Calculated properties

Fe2NiGa in F-43m by r2SCAN meta-GGA (remark: without LO-TO splitting) => highest optical phonon frequency at Γ 275 cm-1
Fe-Co-Ir compound Fe2CoIr6 in P-31m, No. 162, (0001) plane strained biaxially by +4.5%, remaining dimensions unchanged by DFT (PBEsol) => lowest optical phonon frequency at Γ (imaginary shown as negative) 62.24 cm-1
Zr2TiS3H3Br3 in Cm by HSE06+D3(BJ) (remark: without LO-TO splitting) => highest optical phonon frequency at Γ 1406 cm-1
Al2As2Ga3N3 in R3m, No. 160 by r2SCAN meta-GGA => mean atomic volume 15.2 Å^3/atom
Mg5N2Sb2Sr in I4/mmm, No. 139 by HSE06 hybrid DFT => calculated E_gap 0.78 eV
ordered Mo0.375W0.625 in C2, No. 5 by r2SCAN meta-GGA => average Mo-site bond length (8 nearest neighbors) 2.738 Å
AgInSTe in I212121 by r2SCAN meta-GGA => a 6.082 Å, b-axis length 6.323 Å, length of lattice vector c 12.03 Å, mass density 5.487 g/cm^3, average nearest-neighbor distance ⟨dNN⟩ 2.600 Å
As2BrCa4I in R-3m, No. 166 by DFT-LDA => mean atomic volume 27.7 Å^3/atom
Zr-Ag-Cu compound ZrAgCu in I4mm, No. 107 by SevenNet-l3i5 (machine-learned potential) => elastic stiffness constant C11 94.13 GPa, elastic stiffness constant C12 107.7 GPa, elastic stiffness constant C13 104.3 GPa, elastic stiffness constant C33 154.1 GPa, elastic stiffness constant C44 52.94 GPa
N8Si3Zr3 in R-3m, No. 166 by PET-OMat-S (machine-learned potential) => transverse wave speed cT in a polycrystalline solid 3.465 km/s, Debye temperature derived from elastic moduli 521.0 K
Hf2S2Se4Zr in P-3m1, No. 164 by rVV10 => mean atomic volume 24.8 Å^3/atom
titanium platinum germanide (TiPtGe) in P-6m2, No. 187 by HSE06 hybrid DFT => formation energy -0.88 eV/atom
C5P4 in R3c, No. 161, pressurized to 1 GPa by r2SCAN meta-GGA => calculated E_gap 2.51 eV
cadmium beryllium telluride (CdBe3Te4) in Pmm2, No. 25 by DFT (PBEsol) => formation energy -0.32 eV/atom
Ba2LaRuO6 in P-1, -0.5% biaxial strain in the (100) plane by vdW-DF-C09 (remark: not the ground state) => largest on-site spin moment 1.861 μB; vs measured: unstrained Ba2LaRuO6 (P-1): ordered moment 1.96 μB (powder, for Ru, neutron diffraction)
Y5InN6 in P2/m by DFT (PBEsol) => transverse wave speed cT in a polycrystalline solid 4.168 km/s, Debye temperature derived from elastic moduli 569.9 K